Computed values

HSE06 hybrid DFT run on trigonal AgCu2(0001) surface (P3_112, No. 151), 13.0 Å slab finished: computed band gap = 0.00 eV
HSE06 hybrid DFT run on CoIrSb2O8 (P-1) finished: computed band gap = 0.00 eV
BEEF-vdW run on monoclinic RhTaO4(001) surface (P2/c, No. 13), 10.2 Å slab finished: computed band gap = 0.26 eV
HSE06 hybrid DFT run on cubic CuPtSb(110) surface (F-43m, No. 216), 6.4 Å slab finished: computed band gap = 0.00 eV
r²SCAN+D3(BJ) run on monoclinic Mg2GeSi2O8 (C2/m, No. 12) finished: computed band gap = 4.21 eV
HSE06 hybrid DFT run on RbCuO2 (C2/c) finished: computed band gap = 3.11 eV
DFT (PBEsol) run on trigonal RhCu2Al3(11-20) surface (P-3m1, No. 164), 8.4 Å slab finished: computed band gap = 0.00 eV
DFT (PBEsol) run on Pd3AuSb8 (R-3), (0001) surface, 11.3 Å film finished: computed band gap = 0.00 eV
HSE12s run on rhombohedral BaPb3(0001) surface (R-3m, No. 166), 22.9 Å slab finished: computed band gap = 0.00 eV [expt.: bulk BaPb3 (R-3m): band gap = 0 eV (a metal, no gap)]
DFT (PBEsol) run on tetragonal IrIn2O6(001) surface (P4_2/mnm, No. 136), 19.7 Å slab finished: computed band gap = 0.00 eV
sX-LDA run on monoclinic ordered Hf0.5Zr0.5SSe (Cm, No. 8), two-dimensional (2D) nanosheet, 3-layer finished: computed band gap = 0.96 eV
HSE06 hybrid DFT run on orthorhombic ordered Mg0.5Zn0.5O(100) surface (Pmma, No. 51), 19.1 Å slab finished: computed band gap = 4.04 eV [expt.: Mg0.5Zn0.5O (alloy): band gap = 4.5 eV (film, metastable solid solution)]
HSE06 hybrid DFT run on orthorhombic ordered Ge0.75Si0.25(010) surface (Pmc2_1, No. 26), H-terminated 20.6 Å slab finished: computed band gap = 1.09 eV
HSEsol+SOC run on RbNaMgO2, film, in (001) orientation,, approximately 9 Å thick, indexed in the unit cell of the ordered structure finished: computed band gap = 2.92 eV
HSE06 hybrid DFT run on Ba3Zn4Ge2 (C2/m), (110) surface, 12.4 Å film finished: computed band gap = 0.00 eV
DFT (PBEsol) run on tetragonal Pb4CdS5 (I4/m, No. 87) finished: computed band gap = 0.74 eV
HSE06 hybrid DFT run on tetragonal Sc3CuAl2 (P4/mmm, No. 123) finished: computed band gap = 0.00 eV
HSE06 hybrid DFT run on orthorhombic La2YRhPd2Sn3(010) surface (Amm2, No. 38), 19.6 Å slab finished: computed band gap = 0.00 eV
HSE06 hybrid DFT run on monoclinic BiNbO4 (bismuth niobate) (C2/c, No. 15) finished: computed band gap = 3.76 eV [expt.: BiNbO4 (phase not stated): band gap = 3.5 eV]
mTASK run on CsInBr2 (C2/c), (001) surface, 13.3 Å film (remark: doubtful) finished: computed band gap = 4.49 eV
DFT (PBEsol) run on RbSr2TaO5 (Immm), (010) surface, 9.4 Å film finished: computed band gap = 1.55 eV
OFR2 run on tetragonal ScTiCo8Au2 (P-4m2, No. 115) (remark: doubtful) finished: computed band gap = 0.00 eV
HSE06 hybrid DFT run on RbIn4I5, film, in (100) orientation,, approximately 11 Å thick, {310} in cubic notation finished: computed band gap = 2.48 eV
HSE06 hybrid DFT run on monoclinic Ti2Nb2CN3(010) surface (C2/m, No. 12), 6.1 Å slab finished: computed band gap = 0.00 eV